Simulation summary

* CaAu4Sb2 in R-3m: HSE average volume per atom 22.5 Å³/atom
* HfPtPdZn in I-4m2: optB88-vdW average volume per atom 16.2 Å³/atom
* Sc2RhNi in P4/mmm: r²SCAN average volume per atom 16.1 Å³/atom
* Sn2Si3 in R3m: r²SCAN average volume per atom 25.7 Å³/atom
* CuVN2 in R-3m: r2SCAN+D3(BJ)-ATM average volume per atom 9.0 Å³/atom
* RbBrF in I4/mmm: r²SCAN average volume per atom 26.7 Å³/atom
* β-BeO, +2% [110] uniaxial strain: HSE average volume per atom 7.2 Å³/atom [experimental value: unstrained BeO (P42/mnm): volume = 6.97 Å³/atom (diffraction)]
* YScAl2N4 in C2/m, biaxially strained by -1.2% in the (010) plane: GGA-PBEsol average volume per atom 10.4 Å³/atom